Simulation summary

diamond-cubic germanium
functional: optB88-vdW
volume per atom: 24.4 A^3/atom
experimental value: volume 22.63 Å³/atom (diffraction)

GeP [C2/m]
functional: PBE+D3(BJ)
volume per atom: 19.8 A^3/atom
experimental value: volume 20.75 Å³/atom (90 K, diffraction)

BeGeAsP [I212121, #24]
functional: PBE+D3
volume per atom: 18.8 A^3/atom

TlSrI3 [Cmcm, #63]
functional: PET-MAD-S 1.6 (machine-learned potential)
volume per atom: 43.3 A^3/atom

chromium monotelluride [Fm-3m, #225]
functional: SevenNet-l3i5 (machine-learned potential)
volume per atom: 23.4 A^3/atom
experimental value: CrTe (P63/mmc): volume 21.31 Å³/atom (diffraction)

V2HfSi [Fm-3m, #225]
functional: DFT-PBEsol
remark: doubtful
volume per atom: 14.3 A^3/atom

KInTe2 [I4/mcm]
functional: DFT-PBEsol
volume per atom: 33.0 A^3/atom
experimental value: volume 33.53 Å³/atom (diffraction)

GeC2Si3N8 [Pm]
functional: DFT (LDA)
volume per atom: 9.0 A^3/atom

4H-SnS2 [P63mc]
functional: MACE-MPA-0+D3(BJ) (machine-learned potential)
volume per atom: 22.2 A^3/atom

AlIn2GaTe4 [I222, #23]
functional: PET-MAD-S 1.6 (machine-learned potential)
volume per atom: 30.3 A^3/atom

BaSrO2 [P4/mmm]
functional: rigid-ion Morse (force field)
volume per atom: 19.0 A^3/atom

2H-tungsten ditelluride
functional: DFT (LDA)
volume per atom: 24.3 A^3/atom

yttrium tetraboride [P4/mbm, #127]
functional: DFT-PBE
volume per atom: 10.1 A^3/atom
experimental value: volume 10.16 Å³/atom (diffraction)

SrSiN2 [P21/c, #14]
functional: DFT-PBE
volume per atom: 14.2 A^3/atom
experimental value: volume 13.81 Å³/atom (diffraction)

In2AlGaAs2Sb2 [Pm, #6]
functional: PET-MAD-S 1.6 (machine-learned potential)
volume per atom: 28.8 A^3/atom

MgCdZn3O5 [Cm, #8]
functional: DFT-PBE
volume per atom: 13.2 A^3/atom

WS2 [Cm]
functional: PBE+D3(BJ)
volume per atom: 17.4 A^3/atom
experimental value: WS2 (R3m): volume 17.74 Å³/atom (diffraction)

HfPdSi [Pnma, #62]
functional: MACE-MPA-0 (machine-learned potential)
volume per atom: 16.3 A^3/atom
experimental value: volume 16.05 Å³/atom (diffraction)

In2Ga2AsN3 [Pm]
functional: PET-MAD-S 1.6 (machine-learned potential)
volume per atom: 15.8 A^3/atom

Hf2GeSi3N8 [Cm]
functional: DFT-PBE
volume per atom: 10.9 A^3/atom

NbGaC2 [P-3m1]
functional: DFT-PBEsol
volume per atom: 12.8 A^3/atom

zinc blende mercury telluride
functional: MACE-MPA-0 (machine-learned potential)
volume per atom: 37.1 A^3/atom
experimental value: volume 33.85 Å³/atom (diffraction)

Cs2LaYZn2Te6 [C2/m, #12]
functional: PET-MAD-S 1.6 (machine-learned potential)
volume per atom: 38.0 A^3/atom

W2MoSi4Ge2 [C2]
functional: PET-MAD-S 1.6+D3(BJ) (machine-learned potential)
volume per atom: 13.6 A^3/atom

antimony trisulfide [C2/m, #12]
functional: PBE+D3(BJ)
volume per atom: 23.8 A^3/atom
experimental value: Sb2S3 (Pnma): volume 24.25 Å³/atom (diffraction)

Cs2Pb2ICl3Br2 [Fmmm, #69]
functional: PBE+D3
volume per atom: 41.1 A^3/atom

NbAu3 [Fm-3m, #225]
functional: DFT-PBE
volume per atom: 17.8 A^3/atom

zirconium titanate [P2/c, #13]
functional: MACE-MPA-0 (machine-learned potential)
volume per atom: 13.4 A^3/atom

Mg2Hg2SeS3 [Fmm2, #42]
functional: DFT-PBEsol
volume per atom: 24.8 A^3/atom

tungsten mononitride [P63mc, #186]
functional: PET-OMAD-S (machine-learned potential)
volume per atom: 11.5 A^3/atom
experimental value: WN (P-6m2): volume 10.23 Å³/atom (diffraction)

TiSnS4 [C2/m, #12]
functional: PBE+D3(BJ)
volume per atom: 20.4 A^3/atom

BiSbS3 [Cm, #8]
functional: PET-OMAD-S+D3(BJ) (machine-learned potential)
volume per atom: 22.3 A^3/atom